Computed values

Calculations on InP (P63mc) (on the lattice of InAs) with hybrid DFT (HSE06) yield a calculated minimum direct band gap of 0.882 eV. Experimentally, InP (P63mc) has a band gap of 1.42 eV (nanostructure, 300 K, photoluminescence). Calculations on TiSiO4 (P2/c, monoclinic) with MS2 yield a calculated minimum direct band gap of 3.102 eV. Calculations on Ba2AlTaO6 (P4/mmm) with DFT (PBE) yield a calculated minimum direct band gap of 1.405 eV. With HSE06@PBE, we obtain for Mg3F2Br4 (I4/mmm) (-1.2% biaxial strain in the (001) plane) a calculated minimum direct band gap of 4.584 eV. With GW (G₀W₀@PBEsol), we obtain for Li2HfO3 (C2/m) (+3% biaxial strain in the (001) plane, other dimensions held) a calculated minimum direct band gap of 6.691 eV. Calculations on Zn5S4Se (Cm) with HSE06@PBE yield a calculated minimum direct band gap of 3.031 eV. With rSCAN, we obtain for ordered Hg0.5Zn0.5Se (P3m1, trigonal) (under uniaxial strain of -2.4% in the [1-100] direction) (remark: doubtful: the gap is so narrow that the bands may be crossed or inverted) a calculated minimum direct band gap of 0.144 eV. With vdW-DF-cx, we obtain for PbZr3O4F6 (Fm-3m, cubic) (at 4 gigapascals) a calculated minimum direct band gap of 3.429 eV. Calculations on SrAg4SnO4 (C2) with DFT (PBE) yield a calculated minimum direct band gap of 1.730 eV. Calculations on α-CsSnI3 (Pm-3m) (+2% uniaxial strain along [001]) with GW (G₀W₀@PBE) yield a calculated minimum direct band gap of 0.781 eV. Calculations on InGaSe2 (P63mc) with HSE06@PBE yield a calculated minimum direct band gap of 1.064 eV. With PBEsol+D3(BJ), we obtain for beta-P4S5 a calculated minimum direct band gap of 2.166 eV. Calculations on YInGa2O6 (R3, rhombohedral) (biaxial ε_∥ = +3%, (10-10) plane) with HSE06@PBE yield a calculated minimum direct band gap of 3.476 eV. Calculations on Ruddlesden-Popper Sr2ZrO4 (biaxial ε_∥ = -4.5%, (001) plane) with HSE06@PBE yield a calculated minimum direct band gap of 5.749 eV. With DFT (PBE), we obtain for clinopyroxene MgGeO3 a calculated minimum direct band gap of 2.567 eV. As measured, MgGeO3 (Pbca) has an optical gap of 5.68 eV (polycrystal, 295 K, diffuse reflectance). Calculations on AlBP2 (P-6m2, hexagonal) with rVV10 yield a calculated minimum direct band gap of 0.483 eV. With PBE+D3, we obtain for ordered SnS1.5Se0.5 (Pm, monoclinic) ((100) in-plane biaxial strain of +3%, no out-of-plane cell relaxation) a calculated minimum direct band gap of 0.819 eV. Calculations on La3ScO6 (Cm, monoclinic) with DFT (PBE) yield a calculated minimum direct band gap of 3.202 eV. With HSE06@PBE, we obtain for 10H-ZnS (biaxial ε_∥ = -1.6%, (10-10) plane) a calculated minimum direct band gap of 3.454 eV. In experiments on unstrained ZnS (β, F-43m), the band gap is 3.6 eV (0 K). Calculations on NaBaHfBiO6 (F-43m, cubic) (uniaxial [110] strain of -2.25%, laterally clamped) with DFT (PBE) yield a calculated minimum direct band gap of 1.440 eV. Calculations on rhombohedral CsGeCl3 (R3m) (-0.75% biaxial strain in the (0001) plane) with GW (G₀W₀@LDA) yield a calculated minimum direct band gap of 3.632 eV. Calculations on ordered Sn0.4Si0.6 (Cm, monoclinic) (biaxial ε_∥ = +1%, (001) plane) with PBE0@PBE yield a calculated minimum direct band gap of 1.403 eV. With PBE0, we obtain for ScNbO4 (P-4m2, tetragonal) a calculated minimum direct band gap of 4.140 eV. When ScNbO4 (monoclinic wolframite-type, P2/c) is measured, the band gap is 4.8 eV (powder, UV-vis diffuse reflectance). With TPSS, we obtain for Mg5Zn2O7 (C2/m) a calculated minimum direct band gap of 2.839 eV.